Computed values

Task: estimate the r2SCAN result for NaRuBi<sub>2</sub>O<sub>6</sub> (space group R3).
Answer: density of states N(E) averaged over approximately E<sub>F</sub> ± 0.4 eV 0.490 states/eV per atom

Q: What does HSE06 give for a neutral vacant N site (site 3 of 3) in YSc<sub>3</sub>In<sub>2</sub>N<sub>6</sub> (space group C2) (calculated in a cell of 36 atoms)?
A: The calculated largest spacing between adjacent energy levels near the Fermi level is 1.622 eV and the calculated HOMO-LUMO energy gap ΔE<sub>HL</sub> is 0.000 eV.

Task: estimate the HSE06 result for NbAu<sub>4</sub> (space group I4/mmm).
Answer: calculated energy band gap 0.0 eV

As measured, GaS (3-layer polytype, R-3m) has a band gap of 2.55 eV (film, room-temperature photoluminescence).
Q: What does HSE06+D3(BJ) give for a Zr substitutional on Ga in GaS (space group R-3m) (1-in-14 replacement) (remark: doubtful)?
A: The calculated largest spacing between adjacent energy levels near the Fermi level is 0.859 eV.

Task: estimate the r2SCAN result for a Cd substitutional on Sn in ζ-Cu<sub>10</sub>Sn<sub>3</sub> (space group P6<sub>3</sub>/m) (1-in-6 replacement) (remark: doubtful).
Answer: ΔE<sub>sub</sub> -0.1 eV

Task: estimate the HSE12 result for a (1 0 0) slab of LaSnSe (space group P4/nmm) (8.4 Å thick) (remark: doubtful).
Answer: E<sub>vac</sub> − E<sub>CBM</sub> 3.9 eV

Task: estimate the LDA result for the (100) surface of TiV5 (space group Cmmm) (6.4 Å film).
Answer: density of states N(E) averaged over approximately E<sub>F</sub> ± 0.2 eV 1.722 states/eV per atom

Q: What does v2-sregTM give for a neutral P-on-Ti antisite defect in Ti<sub>4</sub>P<sub>3</sub> (space group I-43d) (calculated in a cell of 28 atoms)?
A: The density of states N(E) averaged over approximately E<sub>F</sub> ± 0.4 eV is 0.598 states/eV per atom.

Task: estimate the r2SCAN result for a neutral vacant Br site in ordered FrCl<sub>0.25</sub>Br<sub>0.75</sub> (space group Pm-3m) (32-atom supercell, elemental reference states).
Answer: formation energy E<sub>f</sub> 4.3 eV

Task: estimate the PBEsol result for RbTl<sub>4</sub>AgO<sub>2</sub>S (space group P4/mmm) (remark: doubtful: the cell and its end members may not have kept one structure).
Answer: ΔE<sub>mix</sub> vs. P4/mmm Rb<sub>5</sub>AgO<sub>2</sub>S and P4/mmm Tl<sub>5</sub>AgO<sub>2</sub>S 3.631 meV atom⁻¹

Task: estimate the PBEsol result for LaYS<sub>2</sub> (space group R-3m).
Answer: calculated energy band gap 0.0 eV

Task: estimate the MVS result for Sn substituting for As in Fr3Cu3As2 (space group R-3m) (1 in 8).
Answer: calculated largest spacing between adjacent energy levels near the Fermi level 0.577 eV and calculated HOMO-LUMO energy gap ΔE<sub>HL</sub> 0.323 eV